Cs3Sb2Br9 in P-3m1, trigonal, after r2SCAN+rVV10 structural relaxation | an optimally tuned hybrid with spin-orbit coupling | calculated E_gap: 3.01 eV; vs lab value: optical gap = 2.66 eV (powder, exciton absorption peak)
K2CuNbS4 in Fddd, on the r2SCAN+rVV10 structure | CAM-B3LYP | calculated E_gap: 5.81 eV
orthorhombic perovskite MgNaF3 | revPBE | calculated E_gap: 6.70 eV
B1 YN, r²SCAN-relaxed geometry | r2SCAN's gap plus its shift to 300 K, by r2SCAN's harmonic phonons, and in part a learned potential's expansion of a structure that it relaxed and DFT didn't | calculated E_gap: 0.59 eV; vs lab value: band gap = 1.5 eV
Pb4(BO3)2(SO4) in P21/c | HSEsol | calculated E_gap: 4.14 eV; vs lab value: band gap = 4.03 eV (monoclinic)
chalcopyrite AlAgS2 | PBE+D3 | calculated E_gap: 1.99 eV; vs lab value: band gap = 3.19 eV (the energy of the direct band-edge exciton, at 300 K, by thermoreflectance spectroscopy, on a single crystal)
ZnBaOS in Cmcm, orthorhombic | r2SCAN+D4 | calculated E_gap: 2.67 eV; vs lab value: band gap = 3.9 eV (powder, diffuse reflectance)
W2BiEuO9 in Pnma, orthorhombic, r²SCAN-relaxed geometry | LC-ωPBE | calculated E_gap: 7.89 eV
LaSbS2Br2 in P21/c, monoclinic | HSEsol | calculated E_gap: 2.97 eV
Pb2O3 in P21/c, monoclinic | optB86b-vdW | calculated E_gap: 1.09 eV
Rb2Zn3Se4O12 in P21/c, monoclinic, r²SCAN-relaxed geometry | G0W0@r2SCAN, plus r2SCAN's shift by spin-orbit coupling | calculated E_gap: 7.04 eV
Sn2P2Se6 in P21/c, monoclinic, after r2SCAN+rVV10 structural relaxation | G0W0@HSE06 | calculated E_gap: 2.10 eV; vs lab value: band gap = 1.73 eV (single crystal)
ZrSe3 in P21/m, monoclinic, after r2SCAN+rVV10 structural relaxation | QSGW with the vertex | calculated E_gap: 1.37 eV; vs lab value: optical gap = 1.25 eV (ZrSe3 type)
Al2Mg3Si3O12 garnet | DFT (PBE) | calculated E_gap: 4.95 eV; vs lab value: band gap = 8.7 eV (pyrope, 300 K, normal-incidence specular reflectance)
LiI in Fm-3m | LAK | calculated E_gap: 5.14 eV; vs lab value: band gap = 6.1 eV (NaCl structure)
zinc-blende CdTe in F-43m | revPBE | calculated E_gap: 0.60 eV; vs lab value: band gap = 1.45 eV (bulk)
chalcopyrite FeAgSe2, r²SCAN-relaxed geometry | G0W0@r2SCAN+U | calculated E_gap: 1.70 eV; vs lab value: band gap = 0.23 eV (chalcopyrite)
GaGd4SbS9 in Aea2, orthorhombic | r2SCANh | calculated E_gap: 3.14 eV; vs lab value: band gap = 2.41 eV (orthorhombic)
CoP2 in P21/c, monoclinic, r²SCAN-relaxed geometry | LAK | calculated E_gap: 0.63 eV; vs lab value: band gap = 0.34 eV (powder, temperature dependence of resistivity)
CsHoZnTe3 in Cmcm | HSE06 hybrid DFT (remark: 4f levels left out) | calculated E_gap: 2.16 eV; vs lab value: band gap = 2.12 eV (orthorhombic, approximate)
h-InTbO3, r²SCAN-relaxed geometry | HISS (remark: 4f levels left out) | calculated E_gap: 4.28 eV
pyrite-type MnS2 | DFT (PBEsol) | calculated E_gap: 0.00 eV; vs lab value: band gap = 2.0 eV (approximate value quoted from Zhou et al.)
NaInTe2 in I4/mcm, on the r2SCAN+rVV10 structure | PBEsol with ACBN0's U's | calculated E_gap: 1.24 eV
NbS2Cl2 in C2/m | DFT-LDA | calculated E_gap: 1.21 eV; vs lab value: band gap = 1.89 eV (single crystal, 298 K, indirect, optical absorption)
Na2SO3 in P-3, trigonal | MS2 | calculated E_gap: 5.38 eV
zircon VLuO4 | HSE06+D3 | calculated E_gap: 4.61 eV; vs lab value: band gap = 3.87 eV (luminescence excitation spectra)
wurtzite MgTe, after r2SCAN+rVV10 structural relaxation | G0W0@r2SCAN | calculated E_gap: 4.14 eV; vs lab value: band gap = 3.49 eV (β, wurtzite, direct)
FeOCl in Pmmn, orthorhombic, geometry from r2SCAN+U with rVV10 dispersion | G0W0@r2SCAN | calculated E_gap: 2.51 eV; vs lab value: band gap = 1.9 eV
PbHfO3 in Pbam | HSEsol | calculated E_gap: 3.75 eV; vs lab value: band gap = 3.4 eV (perovskite, optical measurement)
rock-salt RbF in Fm-3m, on the r2SCAN structure | G0W0@PBE | calculated E_gap: 9.58 eV; vs lab value: band gap = 10.3 eV (NaCl structure)
NaIn(TeO3)2 in Pbca, on the r2SCAN structure | HSE06 hybrid DFT | calculated E_gap: 4.34 eV
InAs, after r2SCAN+rVV10 structural relaxation | evGW0 | calculated E_gap: 0.38 eV; vs lab value: band gap = 0.35 eV (bulk)